| Compound | Symmetry | System | Functional | Remark | Result | measured |
|---|---|---|---|---|---|---|
| Cd3SbI3 | Pm, no. 6 | - | MS-PBEl | - | ΔE_f -0.43 eV per atom | - |
| HfNbGaC | P-6m2, no. 187 | constrained to the TiNbGaC lattice | DFT (PBEsol) | - | c33 382.1 GPa; c44 164.2 GPa; ν_VRH 0.271; v_L (polycrystal) 6.334 km s⁻¹; polycrystalline shear wave velocity 3.551 km s⁻¹; elastic-constant Debye temperature T_D 492.1 K | - |
| Ni4In3Sn2Sb | P3m1, no. 156 | - | DFT (PBEsol) | - | electronic DOS in a window of about ±0.2 eV centered on the Fermi energy 0.378 states/eV per atom | - |
| titanium diselenide | R-3m, no. 166 | - | r2SCAN+rVV10 | - | mean atomic volume 22.4 Å³/atom | TiSe2 (P-3m1): volume = 21.80 Å³/atom (diffraction) |
| UAu2Si2 | P4/nmm, no. 129 | - | hybrid DFT (HSE06) | not the ground state | computed bandgap 0.00 eV | UAu2Si2 (I4/mmm): band gap = 0 eV (a metal, no gap) |
| germanium monoselenide | P63/mmc, no. 194 | at 2 gigapascals | hybrid DFT (HSE06) | - | electronic DOS in a window of about ±0.2 eV centered on the Fermi energy 0.121 states/eV per atom | - |
| MgYAu2 | P63/mmc, no. 194 | - | DFT (r2SCAN) | - | bulk elastic modulus 94 GPa | - |
| zinc tungstate | P2/c, no. 13 | +2% [001] uniaxial strain, lateral dimensions fixed | hybrid DFT (HSE06) | - | average nearest-neighbor distance 1.877 angstrom; d_min(O–first shell) 1.788 angstrom; first-shell O bond distance (max.) 2.136 angstrom | - |
| CoNi4Au3 | Cmmm | - | hybrid DFT (HSE06) | doubtful: the cell isn't fully relaxed | electronic DOS in a window of about ±0.2 eV centered on the Fermi energy 0.290 states/eV per atom; spin polarisation in the vicinity of the Fermi level -23.70 %; maximum local spin moment 2.015 Bohr magnetons | - |
| VTi2Si2C5 | P3m1, no. 156 | +1.5% (11-20) biaxial strain | DFT (PBEsol) | - | a-axis length 3.207 angstrom; unit-cell edge length c 13.34 angstrom; density 3.723 g/cc; average nearest-neighbor distance 1.935 angstrom; d_min(V–first shell) 1.947 angstrom; first-shell V bond distance (max.) 1.969 angstrom | - |
| Ru2Pt7 | P-31m, no. 162 | - | DFT (PBEsol) | - | electronic DOS in a window of about ±0.2 eV centered on the Fermi energy 1.460 states/eV per atom; VRH shear modulus G 107.4 GPa; VRH Young's modulus 287.9 GPa; c11 447.2 GPa; c12 243.1 GPa; c13 209.9 GPa | - |
| Cd2Al2SiGeO8F2 | C2 | - | DFT (r2SCAN) | - | electron effective mass m* 0.37 mₑ | - |
| V2CrS4Se2 | P3m1, no. 156 | under biaxial strain of +2.25% in the (0001) plane, other dimensions fixed | rev-vdW-DF2 | - | electronic DOS in a window of about ±0.2 eV centered on the Fermi energy 0.468 states/eV per atom; spin polarisation in the vicinity of the Fermi level -47.21 %; maximum local spin moment 0.740 Bohr magnetons; energy difference ΔE with respect to the unstrained lattice 11.17 meV per atom; mean in-plane normal stress in the tension-positive convention 4.394 GPa | - |
| LaGeBi2 | P4/mmm, no. 123 | - | PET-OMat-S (machine-learned potential) | - | VRH shear modulus G 19.59 GPa; VRH Young's modulus 52.82 GPa; c11 77.35 GPa; c12 60.24 GPa; c13 40.90 GPa; c33 83.48 GPa | - |
| In7GaP2As6 | Pmm2 | - | PET-MAD-S 1.6 (machine-learned potential) | - | ΔE_f -0.38 eV per atom | - |
| Zr2Pt2S3Se5 | Pm | - | rev-vdW-DF2 | - | mean atomic volume 22.1 Å³/atom | - |